First-principles data

crystal, symmetry, system, experimental value, method, remark, result
ScGe2SbS5, P3m1, +2% biaxial strain in the (0001) plane, -, rev-vdW-DF2, -, volume 21.9 Å³ per atom
Cu2Ni2Co, I4/mmm, -, -, PET-OMat-S (machine-learned potential), -, volume 11.2 Å³ per atom
anatase-type ZrO2, -, -, "ZrO2 (monoclinic, P21/c): highest zone-centre phonon = 753 cm⁻¹ (powder, Raman spectroscopy)", PET-OMAD-S+D3(BJ) (machine-learned potential), without LO-TO splitting, top optical phonon 616 cm⁻¹
Sr2MgReO6, Fm-3m, -, -, DFT-LDA, -, net moment 0.00 μB per atom
Cu6AlGa, Pmm2, at 15 GPa, -, GGA-PBEsol, -, density of states within about 0.2 eV of the Fermi level 0.291 states/eV per atom
L12 Pt3Ti, Pm-3m, "(001) biaxial strain, ε = -1.2%", -, DFT-LDA, -, density of states within about 0.2 eV of the Fermi level 0.407 states/eV per atom; mean Fermi velocity 2.649 10⁵ m/s
rock-salt SnS, Fm-3m, -, "SnS (orthorhombic, Pnma): smallest direct gap = 1.3 eV (bulk)", DFT-LDA, -, theoretical smallest direct gap 0.397 eV
InN, -, +2.4% biaxial (0001) strain at constant perpendicular cell length, -, PET-OMat-S (machine-learned potential), -, "energy relative to the unstrained cell 15.46 meV/atom; mean in-plane stress, positive in tension 6.194 GPa"
SnAg2Cu, Fm-3m, -, -, revTPSS, -, volume 16.9 Å³ per atom
VZr2CN2, P-3m1, -, -, SevenNet-0 (machine-learned potential), without LO-TO splitting, top optical phonon 517 cm⁻¹
TaCd3, I4/mmm, 8 GPa, -, optB88-vdW, -, volume 18.8 Å³ per atom
TaScN2, P63/mmc, +0.75% [11-20]/[0001] shear strain, -, rev-vdW-DF2, -, density of states within about 0.2 eV of the Fermi level 0.016 states/eV per atom
WC, R3m, -, "WC (P-6m2): band gap = 0 eV (a metal, no gap)", optB88-vdW, -, theoretical band gap 0.00 eV
full-Heusler Pd2LiGe, -, -, -, r²SCAN, -, volume 13.7 Å³ per atom
B2AsSb, P3m1, -, -, WC, without LO-TO splitting, top optical phonon 662 cm⁻¹
Al7P3Sb4, R3m, -, -, PET-MAD-S 1.6+D3(BJ) (machine-learned potential), -, volume 25.1 Å³ per atom
CsRbNi2F8, P4/nmm, -, -, PBE+U, -, energy of formation -2.35 eV per atom
Al3Pt2, P-3m1, -, -, GGA-PBEsol, -, volume 15.9 Å³ per atom
bcc Fe, Im-3m, -, "longitudinal speed of sound = 5950 m/s (polycrystal, electrolytic), transverse speed of sound = 3.11 km/s (polycrystal, 300 K), Debye temperature = 467 K (α, bcc)", LAK, doubtful, longitudinal speed of sound in a polycrystal 5.731 km/s; transverse speed of sound in a polycrystal 3.009 km/s; elastic Debye temperature 430.7 K
FeMgO3, R-3, "ε = +2% along [0001], all other strain components zero", -, DFT-LDA, -, theoretical band gap 0.00 eV
MgGeN2, P3m1, +4.5% [1-100]/[0001] shear strain, "MgGeN2 (Pna21): band gap = 4.28 eV (film, optical transmittance)", GGA-PBEsol, -, theoretical smallest direct gap 0.174 eV
wurtzite GaAs, P63mc, -, "GaAs (phase not stated): band gap = 1.42 eV (approximate, undoped)", GW (G₀W₀@PBE), -, theoretical band gap 0.91 eV
Ni, -, -, saturation moment per atom = 0.6 μB (bulk), r²SCAN, -, net moment 0.73 μB per atom
ordered InTe0.5Se0.5, -, "two-dimensional structure, isotropic in-plane strain of -1%", -, HSE, -, theoretical smallest direct gap 2.114 eV
CrCsBr3, C2/m, -, CrCsBr3 (P63mc): volume = 32.44 Å³/atom (diffraction), GGA-PBEsol, -, volume 30.6 Å³ per atom
anatase TiO2, I41/amd, -1% uniaxial strain along [001], -, PET-OMAD-S (machine-learned potential), -, "energy relative to the unstrained cell 0.390 meV/atom; uniaxial stress, positive in tension -1.106 GPa"
Cd3SSe2, I-4m2, -, -, GGA-PBE, -, lowest optical phonon at the zone centre (negative if imaginary) 40.69 cm⁻¹
Ag2Al3, P-3m1, "-4.5% uniaxial strain along [0001], other dimensions held", -, r²SCAN, -, mean distance to the nearest neighbour 2.511 Å; shortest distance from Al to its first shell of neighbours 2.475 Å; longest distance from Al to its first shell of neighbours 3.092 Å
PdHfTe4, P2/m, -, -, rVV10, -, elastic Debye temperature 144.2 K
Co16Cr6Si7, I4/mmm, -, -, GGA-PBE, -, volume 11.5 Å³ per atom
AgRbI2, P-3m1, -, -, GGA-PBE, -, density 4.790 g/cm³; mean distance to the nearest neighbour 3.278 Å; lattice constant a 4.682 Å; lattice constant c 8.166 Å; mean distance from the I site to its 3 nearest neighbours 3.151 Å
ZrNF, P4/nmm, -, -, GGA-PBEsol, -, density 5.794 g/cm³; mean distance to the nearest neighbour 2.216 Å